DFT results

Within PET-OMat-S (machine-learned potential), Co4Pt5Cd [P4/mmm] is found to have a lowest optical phonon at the zone centre (negative if imaginary) of 35.80 cm⁻¹.
Within vdW-DF2, rock-salt niobium monocarbide [Fm-3m] (+1.12% [110]/[001] shear strain) is found to have an energy relative to the unstrained cell of 0.683 meV/atom and a shear stress of 1.695 GPa.
Li2MgSiS4 [I-4] ((001) plane strained biaxially by -1%) was studied in HSE06, where its computed band gap equals 4.57 eV.
RuPt3Al4 [P4/mmm] was studied in r2SCAN, where its lattice constant a equals 4.110 Å, its lattice constant c equals 6.639 Å, its density equals 11.76 g/cm³ and its mean distance to the nearest neighbour equals 2.624 Å.
Ca2RuCu3O6 [C2/m] was studied in MACE-MPA-0 (machine-learned potential), where its shear modulus (Hill average) equals 27.06 GPa, its Young's modulus (Hill average) equals 73.72 GPa, its Poisson's ratio (Hill average) equals 0.362, its longitudinal speed of sound in a polycrystal equals 5.232 km/s, its transverse speed of sound in a polycrystal equals 2.433 km/s and its elastic Debye temperature equals 337.2 K.
Within r²SCAN+rVV10, MnS6F2 [C2/m] is found to have a volume of 18.4 Å³/atom.
Within r²SCAN+SOC, Cr3Sn [Pm-3n] (same cell size and shape as Mo3Sn) is found to have a density of states within about 0.2 eV of the Fermi level of 1.472 states/eV per atom, a largest spin moment on one atom of 3.313 μB and a largest orbital moment on one atom, in size of 0.031 μB.
Within r²SCAN+rVV10, SnHfReS6 [P3m1] is found to have a volume of 21.7 Å³/atom.
In3TiSn2O6 [C2/m] (C2/m configuration, 67% heteroatomic pairs) was studied in vdW-DF2 (remark: doubtful), where its spin polarisation near the Fermi level equals -1.83 %.
Within r²SCAN+rVV10, NaLi2MoO4 [I-42m] (same cell size and shape as NaLi2CrO4) is found to have a density of states within about 0.2 eV of the Fermi level of 0.180 states/eV per atom, a spin polarisation near the Fermi level of 99.99 % and a largest spin moment on one atom of 0.777 μB.
LaHI2 [R3m] was studied in PBEsol (remark: doubtful), where its mean electron mass equals 0.99 m_e.
Sc6AlGaO2 [Fmmm] (-1.5% uniaxial strain along [010], other dimensions held) was studied in r²SCAN-L, where its density of states within about 0.2 eV of the Fermi level equals 0.548 states/eV per atom.
Nb5B6 [Cmmm] ((001) plane strained biaxially by -1%) was studied in MACE-MPA-0 (machine-learned potential), where its energy relative to the unstrained cell equals 4.193 meV/atom and its mean in-plane stress, positive in tension equals -6.152 GPa.
Within r2SCAN, Ga4Al3P3As4 [Imm2] is found to have a computed band gap of 1.63 eV.
Ti2V2C3N [R-3m] was studied in WC, where its computed band gap equals 0.00 eV.
Within r2SCAN, Ca2Ti2SnO8 [C2/m] (under uniaxial strain of -3% in the [001] direction) (remark: doubtful) is found to have a mean electron mass of 2.44 m_e.
SrMg4O5 [C2/m] was studied in MACE-MPA-0 (machine-learned potential), where its lowest optical phonon at the zone centre (negative if imaginary) equals 147.2 cm⁻¹.
Within PBEsol, Pd3Ni3Ag2AuSn6 [R3] ((10-10) plane strained biaxially by -2%) is found to have a density of states within about 0.4 eV of the Fermi level of 0.355 states/eV per atom, an energy relative to the unstrained cell of 8.897 meV/atom and a mean in-plane stress, positive in tension of -4.352 GPa.
Within MACE-MPA-0 (machine-learned potential), URuAl5 [P4/mmm] (remark: not the ground state) is found to have a lowest optical phonon at the zone centre (negative if imaginary) of 126.6 cm⁻¹.
In experiments on unstrained Cu2HgGeS4 (I-42m), the volume is 19.84 Å³/atom (diffraction). stannite Cu2HgGeS4 [I-42m] (+1% biaxial strain in the (100) plane) was studied in r²SCAN+D3(BJ)-ATM+SOC, where its volume equals 19.7 Å³/atom.
As measured, unstrained Ti3Sb (Pm-3n) has a volume of 17.76 Å³/atom (diffraction). Within PET-OMat-S (machine-learned potential), cubic Ti3Sb ((001) plane strained biaxially by -2.4%) is found to have a volume of 17.3 Å³/atom.
CsAuHgSe2 [Cmme] was studied in PBEsol, where its static permittivity equals 13.9.
Within Stillinger-Weber (force field), CdHg3Zn3Se7 [R3m] is found to have a shear modulus (Hill average) of 23.95 GPa, a Young's modulus (Hill average) of 63.21 GPa, an elastic constant C11 of 100.9 GPa, an elastic constant C12 of 44.87 GPa, an elastic constant C13 of 37.44 GPa and an elastic constant C33 of 87.42 GPa.
Na2ZnSnSe4 [Fmm2] was studied in HSEsol (remark: doubtful: it includes the strain energy of another functional's geometry), where its energy relative to the I-42m order with 100% unlike pairs equals 22.88 meV/atom.
Within PET-OMat-S (machine-learned potential), BeTe [P42/mnm] is found to have a volume of 23.9 Å³/atom.
Nb3Se2 [I4/mmm] was studied in PBEsol+DMFT, where its largest lasting moment of a d shell in the paramagnet equals 0.067 μB, its largest instantaneous moment of a d shell equals 1.717 μB and its mass enhancement of the quasiparticles equals 1.096.
Within OFR2, Ga6AlAsSb6 [R3m] (under an applied pressure of 1 GPa) is found to have a density of states within about 0.4 eV of the Fermi level of 0.052 states/eV per atom.
Sc3IrZn2 [P4/mmm] was studied in PET-OMat-S (machine-learned potential), where its volume equals 18.1 Å³/atom.
Within LDA, Pt4S3SeTe4 [P3m1] (remark: doubtful: it includes the strain energy of another functional's geometry) is found to have an energy of formation of -0.01 eV/atom.
Within mBEEF, NaBaCdSb [P-43m] (remark: doubtful: it includes the strain energy of another functional's geometry) is found to have an energy of formation of -0.49 eV/atom.
MgZnGa [P6_3/mmc] was studied in PET-OMat-S (machine-learned potential), where its energy of formation equals -0.11 eV/atom.
O1-NiO2 [P-3m1] (started as C2/m) was studied in LDA, where its volume equals 9.2 Å³/atom.